Calculated properties

At the GGA-PBE level, Co4NiSi10 (I4/m) (-2.25% biaxial strain in the (001) plane, other dimensions held) shows a density of states within about 0.4 eV of the Fermi energy of 0.267 states/eV per atom.

According to PET-OMat-S (machine-learned potential), CoCu3 (R-3m) has an E_f of 0.1 eV/atom.

At the DFT-LDA level, O2 Sn1 Zn1 (P2_1/m) (at 9 GPa) shows a theoretical energy gap of 0.4 eV.

According to GGA-PBEsol, simple cubic Si (+1% biaxial strain in the (111) plane) has a density of states within about 0.2 eV of the Fermi energy of 0.437 states/eV per atom, an average band velocity magnitude at EF of 12.96 10⁵ m/s, an E_strained − E_unstrained of 1.272 meV atom⁻¹ and a mean in-plane normal stress in the tension-positive convention of 1.103 GPa.

At the AM05 level, ordered Ba0.5Sr0.5RuO3 (Imm2) (+3% uniaxial strain along [010], other dimensions held) shows a total magnetic moment per atom of 0.2 μB per atom.

At the r2SCAN meta-GGA level, Ge1 Pt1 Si1 Ti1 (Pmn2_1) (+3% uniaxial strain along [100]) (remark: doubtful: the average over energy may be far from the value at the Fermi level itself, and can even change the other way) shows a density of states within about 0.2 eV of the Fermi energy of 0.342 states/eV per atom.

According to GGA-PBEsol, Mo1 Re1 S6 (P4/m) has a C33 of 297.2 GPa and a C44 of 24.25 GPa.

At the DFT-LDA level, Mg2 O3 Zn1 (P3m1) (+0.8% biaxial strain in the (0001) plane) shows a V/N of 12 Å³ per atom.

At the r2SCAN meta-GGA level, cubic CaZrO3 (at 1.5 GPa) shows a lattice constant a of 4.103 angstrom, a crystallographic density Dx of 4.311 g/cm^3 and a ⟨dNN⟩ of 2.221 angstrom. Experimentally, CaZrO3 (Pm-3m) at ambient pressure has a = 4.02 Å (diffraction). Experimentally, CaZrO3 (perovskite type, Pnma) at ambient pressure has a density of 4.621 g/cm³ (X-ray cell volume).

According to DFT-LDA, Ir1 Mn1 Ti2 (P4/mmm) has a V/N of 13 Å³ per atom.

According to DFT-LDA, Mg3Zn5S8 (Pm) (+2% biaxial strain in the (100) plane, other dimensions held) has a mh* (harmonic average over directions) of 0.500 mₑ, an E_strained − E_unstrained of 7.690 meV atom⁻¹ and a mean in-plane normal stress in the tension-positive convention of 3.166 GPa.

According to GGA-PBE, Ca1 Pt4 Zr1 (F-43m) (remark: doubtful: it includes the strain energy of another functional's geometry) has an E_f of -0.8 eV/atom.

At the WC level, Co2 Ni2 Pd1 Pt3 (P4mm) shows a total magnetic moment per atom of 0.8 μB per atom.

According to GGA-PBE, ordered KCl0.5Br0.5 (P4/mmm) has an E_f of -1.8 eV/atom.

At the BLYP level, Cs2HgS2O6 (R-3m) shows an E_f of -1.4 eV/atom.

At the GGA-PBE level, N8 Si3 Zr3 (P-6) shows a lattice constant a of 8.399 angstrom, a c-axis length of 3.173 angstrom, a crystallographic density Dx of 4.026 g/cm^3, a ⟨dNN⟩ of 1.845 angstrom, a shortest Zr nearest-neighbour distance of 2.010 angstrom and a largest Zr–ligand distance in the first coordination shell of 2.121 angstrom.

According to GGA-PBE, Fe2P-type Pd2Ge has a V/N of 16 Å³ per atom.

At the LDA+U level, Cu1 Ga1 O2 (R3m) shows a density of states within about 0.2 eV of the Fermi energy of 0.291 states/eV per atom and an average band velocity magnitude at EF of 1.848 10⁵ m/s.

At the r2SCAN meta-GGA level, N3 Nb1 Ta5 (Cm) (+2% biaxial strain in the (001) plane) shows a largest N–ligand distance in the first coordination shell of 2.198 angstrom and a lattice strain perpendicular to the (001) planes of -1.554 %.

At the PW91 level, Mg1 Pb2 Se2 Te1 (Imm2) (remark: doubtful) shows a mh* (harmonic average over directions) of 0.211 mₑ.

According to GGA-PBE, In3 Sn1 (Cmmm) (-1.5% biaxial strain in the (010) plane) has a lattice constant a of 7.106 angstrom, a b-axis length of 9.211 angstrom, a c-axis length of 3.328 angstrom, a crystallographic density Dx of 7.061 g/cm^3, a ⟨dNN⟩ of 3.328 angstrom and a shortest In nearest-neighbour distance of 3.328 angstrom.

At the DFT-LDA level, As1 K2 O6 Ta1 (Fm-3m) shows a theoretical minimum direct band gap of 1.413 eV.

According to MACE-MPA-0 (machine-learned potential), ordered Ta0.5Nb0.5W (P2/m) (-3% uniaxial strain along [010]) has an E_strained − E_unstrained of 11.59 meV atom⁻¹ and a uniaxial stress (tension positive) of -7.191 GPa.

According to MACE-MPA-0 (machine-learned potential), H4 Hf1 V2 (I4_1/a) (+2% biaxial strain in the (100) plane, other dimensions held) has an E_strained − E_unstrained of 7.852 meV atom⁻¹ and a mean in-plane normal stress in the tension-positive convention of 7.328 GPa.